DFT results

Compound & Space group & System & Theory & Remark & Result & measured \\
\hline
GeSi₇ & Pmm2 & +1.5% shear strain between [100] and [010] & r²SCAN & - & lowest optical phonon at the zone centre (negative if imaginary) 116.2 cm⁻¹ & - \\
Hf₄S₁₀Zr & - & 2D sheet, +3% uniaxial strain in its plane, at right angles to a shortest lattice vector & HSE06@PBE & - & calculated smallest direct gap 2.129 eV & - \\
MnFe3 & P-6m2 & - & r²SCAN & - & volume 10.0 Å³/atom & - \\
CoFeNiPt & Pmmm & -0.8% uniaxial strain along [001] & GGA-PBEsol & - & volume 11.9 Å³/atom & - \\
SeTeZn₂ & P3m1 & - & GGA-PBEsol & without LO-TO splitting & highest zone-center phonon frequency 214 cm-1 & - \\
CoRu & P3m1 & -2% biaxial strain in the (0001) plane & PET-OMat-S (machine-learned potential) & - & volume 12.1 Å³/atom & - \\
Cd2HgSe3 & P3m1 & - & B3LYP & - & calculated smallest direct gap 0.988 eV & - \\
calcite-type CO₃Zn & - & -3.6% uniaxial strain along [0001], other dimensions held & GGA-PBEsol & - & lowest optical phonon at the zone centre (negative if imaginary) 144.8 cm⁻¹; mean electronic relative permittivity 3.521; long-wavelength refractive index (mean over directions) 1.876; birefringence (extraordinary less ordinary index) -0.267 & unstrained CO3Zn (R-3c): refractive index = 1.7; unstrained CO3Zn (smithsonite, R-3c): size of the birefringence = 0.228 (at 589 nm) \\
Bi₃GaIn₃Sb & Pmm2 & +0.5% uniaxial strain along [100] & vdW-DF-C09 & - & volume 28.7 Å³/atom & - \\
MgZn & Pmma & - & CHGNet 0.3.0 (machine-learned potential) & - & lowest optical phonon at the zone centre (negative if imaginary) 36.18 cm⁻¹ & - \\
AlSn₂ & I4/mmm & -3% uniaxial strain along [110] & GGA-PBEsol & - & density of states within about 0.2 eV of the Fermi level 0.534 states/eV per atom & - \\
CdCl₄Zn & - & 2D sheet, +2.4% biaxial strain in its plane & LDA & - & lowest optical phonon at the zone centre (negative if imaginary) 58.09 cm⁻¹ & - \\
CsCl-type CoFe & - & - & r2SCAN+rVV10 & - & volume 11.3 Å³/atom & volume = 11.66 Å³/atom (diffraction) \\
O₄SnZn₃ & P3m1 & - & MACE-MPA-0 (machine-learned potential) & - & elastic constant C11 139.1 GPa; elastic constant C12 74.85 GPa; elastic constant C13 50.03 GPa; elastic constant C33 152.3 GPa; elastic constant C44 -27.12 GPa & - \\
AlCuO₆Ti₂ & R3 & -3% uniaxial strain along [1-100] & rigid-ion Morse (force field) & without LO-TO splitting & highest zone-center phonon frequency 862 cm-1 & - \\
GeSb2S4 & R3m & - & r2SCAN+rVV10 & - & density 4.527 g/cm³; mean distance to the nearest neighbour 2.640 Å; lattice constant a 3.836 Å; lattice constant c 38.39 Å; mean distance from the S site to its first shell of neighbours 2.786 Å & - \\
AlGaNi₆ & P4/mmm & +2% biaxial strain in the (001) plane & GGA-PBEsol & - & lattice constant a 3.594 Å; lattice constant c 6.864 Å; density 8.409 g/cm³; mean distance to the nearest neighbour 2.484 Å; shortest distance from Al to its first shell of neighbours 2.484 Å; longest distance from Al to its first shell of neighbours 2.541 Å & - \\
NaFeHf2O6 & Amm2 & - & CHGNet 0.3.0 (machine-learned potential) & not the ground state & shear modulus (Hill average) 49.90 GPa; Young's modulus (Hill average) 133.0 GPa; Poisson's ratio (Hill average) 0.333; longitudinal speed of sound in a polycrystal 5.624 km/s; transverse speed of sound in a polycrystal 2.813 km/s; elastic Debye temperature 389.8 K & - \\
tetragonal rutile O₂V & - & +1% uniaxial strain along [100] & GGA-PBEsol & - & volume 9.6 Å³/atom & unstrained O2V (P42/mnm): volume = 9.77 Å³/atom (diffraction) \\
SSe₃SnV & Pm & on the lattice of VPtSSe3 & PBE+D3(BJ) & - & net magnetic moment 0.16 μB/atom & - \\
Y3TiO6 & Cm & - & GGA-PBE & - & net magnetic moment 0.09 μB/atom & - \\
Al₂Ga & P3̄m1 & - & SCAN & doubtful: it includes the strain energy of another functional's geometry & formation energy 0.02 eV/atom & - \\
GeNi₈Si₇ & Pm & +3% uniaxial strain along [100] & GGA-PBE & doubtful & energy relative to the unstrained cell 2.946 meV/atom & - \\
N₄Nb₃Ta & C2/m & - & LAK & - & calculated band gap 0.00 eV & - \\